First-principles data

Compound & Symmetry & Case & Functional & Remark & Result & expt. \\
\hline
ScMgAg & P$\bar{6}$2m & - & GGA-PBE & - & B$_0$ 63 GPa & - \\
NaMgI$_3$ & C2/c & - & r2SCAN meta-GGA & - & density 3.58 g/cm^3; energy relative to competing phases 41 meV atom⁻¹; cohesive energy (E$_{coh}$) 2.60 eV/atom & - \\
beta-lutetium borate & - & - & GGA-PBEsol & - & αK_T (PBEsol, 300 K) 1.57 MPa/K & - \\
Li2MgSnS4 & P2/m & - & r2SCAN meta-GGA & - & average volume per atom 18 A^3/atom & - \\
Ca$_4$TiN$_4$ & P$\bar{1}$ & spin-paired calculation & GGA-PBE & - & formation energy -1.1 eV/atom & - \\
pyrochlore Tm$_2$Mn$_2$O$_7$ & - & - & r2SCAN+U & - & B$_0$ 217 GPa & - \\
GeH$_2$Cl$_2$ & Cmc2$_1$ & - & r2SCAN+D4 & - & formation energy -0.6 eV/atom & - \\
Cs$_2$GeI$_2$Cl$_4$ & I4/mmm & - & HSE06 hybrid DFT & - & theoretical smallest valence-to-conduction band separation at the same k-point 1.62 eV & - \\
Hg$_2$OF$_2$ & C2/m & - & r2SCAN meta-GGA & - & average volume per atom 16 A^3/atom & - \\
praseodymium nitride & P6$_3$mc & - & r2SCAN meta-GGA & - & formation energy -1.5 eV/atom & PrN (Fm-3m): formation enthalpy -321.3 kJ/mol (powder, 298 K, oxide melt solution calorimetry) \\
Li3BN2 & C2/m & face: (0 1 0) & r2SCAN, with faces that a learned potential relaxed and DFT didn't & - & formation energy of a 5 nm nanoparticle from MLIP-relaxed slabs (no DFT relaxation) -0.880 eV/atom & - \\
ThMgGa & I4/mmm & - & r2SCAN meta-GGA & - & average volume per atom 24 A^3/atom & - \\
terbium disulfide & Cc & - & r2SCAN meta-GGA & 4f levels left out & theoretical VBM–CBM gap 0.6 eV & - \\
SrB6O4N4 & C2 & - & r2SCAN meta-GGA & - & magnetic moment 0.0 μ_B/atom & - \\
LiBe2AlS4 & Pmn21 & - & r2SCAN meta-GGA & - & density 2.22 g/cm^3; energy relative to competing phases 46 meV atom⁻¹; cohesive energy (E$_{coh}$) 4.38 eV/atom & - \\
Li$_3$Mo$_5$N$_8$ & P2/m & spin-paired calculation & r2SCAN meta-GGA & - & density 6.74 g/cm^3; cohesive energy (E$_{coh}$) 5.18 eV/atom; density of states at the Fermi level 0.193 per eV per atom & - \\
K2Ti4F13 & Fmmm & - & r2SCAN+U & the magnetic order is undecided & magnetic moment 0.0 μ_B/atom & - \\
Si$_2$N$_2$ICl & Pc & - & GGA-PBE & - & formation energy -0.9 eV/atom & - \\
ordered Li$_4$Sn$_{0.5}$Si$_{0.5}$ & P4/m & - & derived from the RPA on formation and cohesion (on PBEsol's orbitals) & - & random-phase approximation (RPA) formation energy E$_f$ normalized per Li atom -0.38 eV & - \\
Mn2O3(OH) & Ima2 & - & r2SCAN+U & - & maximum atomic magnetic moment μ$_{max}$ 3.30 Bohr magnetons; saturation magnetization 0.00 T; E(lowest non-FM order) − E(FM) -16 meV per magnetic atom & - \\
Fe$_{11}$Co$_3$Rh$_2$ & Pm$\bar{3}$m & - & r2SCAN meta-GGA & - & density 8.61 g/cm^3; energy relative to competing phases 30 meV atom⁻¹; cohesive energy (E$_{coh}$) 4.92 eV/atom; density of states at the Fermi level 0.45 per eV per atom & - \\
ordered Rb$_{0.25}$Li$_{0.75}$Br & Pmn2$_1$ & - & r2SCAN+rVV10 & - & density 3.05 g/cm^3; energy relative to competing phases 53 meV atom⁻¹; cohesive energy (E$_{coh}$) 3.20 eV/atom & - \\
Li$_2$PdO$_2$ & Immm & - & HSE06 hybrid DFT & - & theoretical smallest valence-to-conduction band separation at the same k-point 3.75 eV & - \\
Ta$_2$MoB$_2$ & P4/mbm & - & r2SCAN meta-GGA & - & density 13.14 g/cm^3; energy relative to competing phases -56 meV atom⁻¹; cohesive energy (E$_{coh}$) 7.55 eV/atom; density of states at the Fermi level 0.21 per eV per atom & - \\
Sr2Cu3O5 & Cmmm & - & r2SCAN+rVV10 & - & formation energy -1.7 eV/atom & - \\
GaNaTe₂ & I4/mcm & - & DD-RSH-CAM with spin-orbit coupling & - & theoretical VBM–CBM gap 1.1 eV & - \\
silver tetrachloroaurate & P2$_1$/c & - & rev-vdW-DF2 & - & density 5.21 g/cm^3; energy relative to competing phases 10 meV atom⁻¹ & - \\
UNiC$_2$ & Amm2 & - & r2SCAN meta-GGA & - & density 10.73 g/cm^3; energy relative to competing phases 73 meV atom⁻¹; cohesive energy (E$_{coh}$) 6.48 eV/atom; density of states at the Fermi level 0.72 per eV per atom & - \\
Ba$_2$NBr & R$\bar{3}$m & - & r2SCAN+rVV10 & - & formation energy -1.5 eV/atom & - \\
TiVO4 & Cm & - & r2SCAN+U & - & average volume per atom 11 A^3/atom & - \\
Cs2TiVCl6 & P-3m1 & - & r2SCAN+U & - & formation energy -2.0 eV/atom & - \\
beta-copper(II) orthovanadate & - & - & r2SCAN meta-GGA & - & formation energy -1.7 eV/atom & - \\